Simulation summary

Al4RhCoY2 in Amm2 by r2SCAN -> ε2^inter(3 eV) 12, ε2^inter(5 eV) 7.6
CrAlInF6 in C2 by r2SCAN+U -> theoretical E_gap 2.20 eV
Cu2LaCa in Fm-3m by r2SCAN -> average volume per atom 23.0 Å³/atom
K2CuMnS4 in Fddd by r2SCAN -> magnetization M 0.25 μB per atom
V2ScO6 in Cm by r2SCAN+U shifted to the HSE06 gap -> theoretical onset energy in excess of the band gap Eg 0.01 eV, threshold energy for direct absorption of 10 per micrometer 2.52 eV, direct optical absorption coefficient α at λ = 589 nm 0.00 per μm, ideal solar conversion efficiency of a 0.5 micron thick PV cell without phonon-assisted absorption 13.5 %
Nb3SI6Br in P3m1 by r2SCAN+rVV10 shifted to the HSE06 gap -> ordinary index no at 589 nm (E ⊥ c) 3.08, refractive index nc at 589 nm 2.34
C2H8Cl2N4O2Zn in P-1 by r2SCAN+rVV10 -> heat of formation -0.73 eV atom⁻¹
Pa2LuO6 in Immm by r2SCAN -> theoretical width of the forbidden gap in the insulating spin sub-band 3.81 eV
Li6H5F in C2/m by r2SCAN -> average volume per atom 8.1 Å³/atom
SnGaZn4 in F-43m by r2SCAN -> unscreened intraband plasma energy 10.33 eV, lowest plasmon energy ħω_pl 12.79 eV, plasmonic FOM (−Re ε/Im ε) at 633 nm 2.7, solar absorptivity of the opaque material 9 %, fraction of daylight transmitted by a 10-nm-thick film 11 %, average interband ε₂ between 800 and 2500 nm 73
Ir2V3Nb3 in Pmm2 by r2SCAN -> (ρλ)_max (worst transport axis) 14.4 ×10⁻¹⁶ Ω m²
Cr3Na3GeO8 in R-3m by r2SCAN+U -> magnetization M 0.00 μB per atom
germanium(IV) sulfate in R3 by r2SCAN -> theoretical min. direct gap 3.80 eV
CuLaBaSe3 in Pnma by r2SCAN+rVV10 -> number of 5p electrons per barium atom in filled states 6.0, normalized first moment of the occupied Ba 5p projected density of states about the VBM -12.94 eV, number of 5d electrons per lanthanum atom in filled states 1.8, number of 4f electrons per lanthanum atom in filled states 0.2, normalized first moment of the occupied La 4f projected density of states about the VBM -1.61 eV, number of 3d electrons per copper atom in filled states 9.8
Ag3ZrMg2 in P4/mmm by r2SCAN -> intraband plasma frequency 5.39 eV, rms electron group velocity at EF 6.94 ×10⁵ m/s, resistivity–mean free path product (ρλ) 12.2 ×10⁻¹⁶ Ω m², lowest plasma frequency ωp 3.72 eV, ωp,max 6.06 eV, ρλ along the most favorable axis 9.76 ×10⁻¹⁶ Ω m²
Ag5Se in Cmmm by r2SCAN -> density of states at the Fermi level 0.20 per eV per atom
Al3Ni2La2 in C2/m by r2SCAN -> density of states at the Fermi level 0.69 per eV per atom
Co5V2O12H4 in C2/m by r2SCAN+U -> magnetization M 0.13 μB per atom
UPb2Tl2Se6 in C2/m by r2SCAN+rVV10 -> average net Bader charge per Tl atom 0.58 e, average net Bader charge per Pb atom 0.96 e, average net Bader charge per U atom 1.95 e, average net Bader charge per Se atom -0.84 e
Sn3Ca4Sr3N2 in Cmmm by r2SCAN -> bulk modulus B 45 GPa
ScCs3Po3 in C2/m by r2SCAN+rVV10 -> mean Cs Bader volume 43.8 Å^3, mean Sc Bader volume 14.2 Å^3, mean Po Bader volume 67.5 Å^3
orthorhombic palladium disulfide in Pbca by r2SCAN + spin-orbit coupling -> bandgap (r2SCAN, SOC included) 0.08 eV; vs experiment: band gap 0.7 eV
NaK3Cs2Br6 in C2/m by r2SCAN+rVV10 -> splitting of the top two valence bands 0.01 eV
LiBeH3 in P-1 by r2SCAN shifted to the HSE06 gap -> threshold energy for direct absorption of 1 per micrometer 6.22 eV, theoretical onset energy in excess of the band gap Eg 0.20 eV, threshold energy for direct absorption of 10 per micrometer 6.38 eV, direct optical absorption coefficient α at λ = 589 nm 0.00 per μm, ideal solar conversion efficiency of a 0.5 micron thick PV cell without phonon-assisted absorption 0.0 %